DFT results

formula, symmetry, case, method, remark, result, experimental value
CdSiPSb, I212121, -, r²SCAN, -, cell volume per atom 25 Å3/atom, -
Ag3In2GaO6, C2/m, -, HSE06, -, mass density 7.200 g/cm³; ⟨dNN⟩ 2.059 Å; lattice parameter a 5.531 Å; length of lattice vector b 9.586 Å; length of lattice vector c 6.521 Å; angle β between the conventional lattice vectors a and c 106.4 °, -
orthorhombic La₂MnCo₃Ge₄, "C222, #21", -, PET-OMat-S (machine-learned potential), -, enthalpy of formation -0.6 eV atom⁻¹, -
tetragonal Zr₂ReRh, "P4/mmm, #123", -, r²SCAN, -, enthalpy of formation -0.7 eV atom⁻¹, -
double perovskite NaLa₂TaO₆, -, ε_biax = -2.4% in the (010) plane, HSE06, -, computed bandgap energy 5.6 eV, -
baddeleyite titanium dioxide, -, ε_biax = +3% in the (001) plane, PBEsol, doubtful, d_max from O to its first coordination shell 2.361 Å, -
Be2Au, Fd-3m, on the lattice of Be2Cu, r²SCAN, -, ⟨dNN⟩ 2.229 Å; mean distance d_avg of the 16 nearest atoms from the Au site 2.499 Å, -
MgIr4Zn2Ga, P4/mmm, -, MACE-MPA-0 (machine-learned potential), -, bulk modulus B0 192 GPa, -
NbRh, P4/mmm, +1.6% biaxial strain in the (100) plane, LDA, -, cell volume per atom 15 Å3/atom, unstrained NbRh (P4/mmm): volume 15.38 Å³/atom (diffraction)
monoclinic ordered InAs₀.₇₅P₀.₂₅, "Cm, #8", -, HSE06, -, cell volume per atom 28 Å3/atom, -
cubic barium aluminum tantalate, "Fm3̄m, #225", -, vdW-DF-cx, -, enthalpy of formation -3.4 eV atom⁻¹, -
orthorhombic NbTiMo₄, "Cmmm, #65", -, r²SCAN, -, cell volume per atom 16 Å3/atom, -
trigonal ordered Ga₀.₇₅Al₀.₂₅N, "P3m1, #156", ε_biax = -1.2% in the (0001) plane, PBEsol, -, strain energy per atom 4.575 meV atom⁻¹; mean in-plane stress (negative in compression) -5.452 GPa, -
trigonal CoNiW₂Sb₄, "P3̄m1, #164", -, SevenNet-l3i5 (machine-learned potential), doubtful: it relaxed to a cell whose proportions differ from the given one's by over 8%, enthalpy of formation 0.3 eV atom⁻¹, -
FrLiCdTeSe, C2221, -, PET-MAD-S 1.6+D3(BJ) (machine-learned potential), -, bulk modulus B0 23 GPa, -
SrBaAsCl, R3m, -, PBEsol, -, computed smallest direct gap 1.176 eV, -
Sn2S3Se, Imm2, -, r²SCAN, -, lattice parameter a 7.427 Å; length of lattice vector b 7.527 Å; length of lattice vector c 10.55 Å; mass density 4.648 g/cm³; ⟨dNN⟩ 2.601 Å, -
Sc3IrRh2Ga3, P-62m, -, PBEsol, -, min. optical phonon freq. at Γ (imag. as negative) 84.63 cm-1; phonon contribution to the basal-plane electrical resistivity at 300 K 47.49 uOhm cm; c-axis ρe-ph at 300 K 26.99 uOhm cm; dimensionless electron–phonon coupling λel-ph 0.469; electron MFP at 300 K 6.011 nm, -
A15 niobium-germanium, -, uniaxially strained by +1.5% along [001], r²SCAN, -, DOS within ~0.2 eV of EF 1.164 states/eV per atom; uniaxial stress σ (positive in tension) 1.549 GPa, -
NaLiSeO4, I-4, -, PBEsol, -, bulk modulus B0 33 GPa, -
Li3AgSr4As4, I-42m, -, PBEsol, -, cell volume per atom 23 Å3/atom, -
SnGe5P6, Cm, -, rVV10, -, enthalpy of formation 0.0 eV atom⁻¹, -
Cs2Sn2Br3Cl2I, Amm2, -, SevenNet-l3i5 (machine-learned potential), doubtful, enthalpy of formation -1.3 eV atom⁻¹, -
chalcopyrite magnesium silicon phosphide, -, -, PBEsol, -, bulk modulus B0 76 GPa, -
tetragonal YTaGa, "P4/nmm, #129", -, PBEsol, -, electron-phonon resistivity at 300 K 32 uOhm cm, -
CoIr3Ni, Cm, -, r²SCAN, -, cell volume per atom 13 Å3/atom, -
orthorhombic ZrTiHf₂O₈, "C222, #21", -, PBEsol, -, min. optical phonon freq. at Γ (imag. as negative) 94.85 cm-1; mean phonon thermal conductivity κph at a temperature of 300 K 7.632 W m-1 K-1; lattice thermal conductivity (κxx + κyy + κzz)/3 at 300 K with one isotope per element 7.659 W m-1 K-1, -
trigonal Sn₃GeS₂Se₆, "P3m1, #156", ε_biax = +0.8% in the (0001) plane, r2SCANh, -, computed bandgap energy 0.8 eV, -
γ-MoC, P-6m2, +2% biaxial strain in the (0001) plane, PET-OMAD-S (machine-learned potential), -, min. optical phonon freq. at Γ (imag. as negative) 556.9 cm-1, -
NaCl-type barium telluride, -, -, PET-MAD-S 1.6+D3(BJ) (machine-learned potential), -, mean phonon thermal conductivity κph at a temperature of 300 K 9.134 W m-1 K-1; lattice thermal conductivity (κxx + κyy + κzz)/3 at 300 K with one isotope per element 9.403 W m-1 K-1, -
CdZn3SeTe3, Pmm2, on the lattice of MgZn3SeTe3, B1WC, -, computed smallest direct gap 1.861 eV, -
trigonal WMo₂Se₂Te₄, "P3m1, #156", ε_biax = +1% in the (0001) plane, r2SCAN+rVV10+SOC, -, strain energy per atom 2.631 meV atom⁻¹; mean in-plane stress (negative in compression) 1.685 GPa, -